r²SCAN+rVV10 run on CrCl2 [C2/m] finished: average volume per atom = 22.5 Å3/atom; vs experimental value: CrCl2 (Pnnm): volume = 23.00 Å³/atom (diffraction)
r2SCAN run on PdCa3 [Pnma, orthorhombic], H_i finished: H binding energy (one added atom) = 0.83 eV, volume occupied by a single inserted H atom = -8.9 Å³, M_tot(host cell + one H atom) − M_tot(host cell) = 0.00 μ_B
the study of doping limits (r²SCAN+rVV10, against HSE06's band edges) run on Be2CaP2 [P-3m1, trigonal] finished: VBM-referenced Fermi energy at the hole-doping limit = -0.84 eV, n-type Fermi-level pinning position below the conduction band edge = -0.28 eV
r2SCAN run on AlLiS2 [Pna2_1, orthorhombic] finished: heat of formation = -1.48 eV atom⁻¹
r²SCAN+rVV10 run on Pt2LaBa2(0001) [P-3m1, trigonal] finished: surface energy σ = 0.27 J/m^2
r2SCAN run on ZnW9C8 [P-6m2, hexagonal] finished: density ρ = 15.25 g/cm3, cohesive energy of the solid = 7.57 eV atom⁻¹, Fermi-level density of states = 0.144 per eV per atom
HSE06 run on Tl2NaF4 [C2/m, monoclinic] finished: calculated band gap = 3.74 eV
HSE06 run on Cs3KF4 [Pm-3m] finished: calculated band gap = 7.04 eV
r2SCAN run on RhAcSi(2 1 0) [P2_13, cubic] finished: surface energy σ = 1.28 J/m^2
r²SCAN+rVV10 run on half-Heusler YAuSn [F-43m] finished: density ρ = 9.06 g/cm3, cohesive energy of the solid = 4.84 eV atom⁻¹
PBE run on TaC on 2.5 nm HfO2 and 0.5 nm SiO2, oxygen plane with 3 N, contact plane with 4 Ir finished: interface separation work (W_sep) = 3.61 J/m^2
r2SCAN run on Rh2As [Fm-3m] finished: average volume per atom = 15.4 Å3/atom
r2SCAN run on Sr3LiSbO6 [R-3c, rhombohedral] finished: average volume per atom = 14.1 Å3/atom
RPBE run on Pt/Ru(0001) at 150 °C and 10000 Pa (remark: counted from water less hydrogen) finished: energy of oxygen in the adsorbed state = 2.26 eV
HSE06 run on BaHF [P42/mmc] finished: calculated band gap = 4.09 eV
r²SCAN+rVV10 run on CuGeI3 [Pm, monoclinic] finished: net magnetization = 0.00 μB per atom
PBE run on Si(O)–CH2–Si dimer reconstruction with both ends of each dimer passivated by F finished: strain and steric energy = 0.98 eV per dimer, ionisation energy = 5.47 eV
r²SCAN+rVV10 run on KCl3 [C2/m] finished: average volume per atom = 27.7 Å3/atom
r²SCAN+rVV10 run on Tl2Zn3S4 [P-4m2], (001) surface, against: water finished: IE (semilocal DFT) = 4.10 eV, semilocal EA = 2.92 eV
NEVPT2 run on Mo2ScCsO8 [P-3m1, trigonal] finished: energy of the ⁴T2 crystal-field band of trivalent chromium = 1.89 eV, Cr³⁺ ⁴T1(F) band energy = 2.88 eV
r²SCAN+rVV10 run on ThBrF3 [Pnma, orthorhombic] finished: net magnetization = 0.00 μB per atom
PBE run on γ-TiAl [P4/mmm], (100) surface finished: surface energy σ = 1.92 J/m^2
r²SCAN+rVV10 run on ThTe3 [P2_1/m, monoclinic] finished: density ρ = 7.12 g/cm3, decomposition energy (negative if stable) = -26 meV/atom, cohesive energy of the solid = 4.57 eV atom⁻¹; vs experimental value: density = 7.44 g/cm³ (monoclinic, X-ray)
r²SCAN-D4 run on proton form of cadmium-substituted AlAsO4 of framework type ATO finished: BE of NH3 = 104 kJ/mol, BE of H2O = 81.3 kJ/mol, BE of PH3 = 70.4 kJ/mol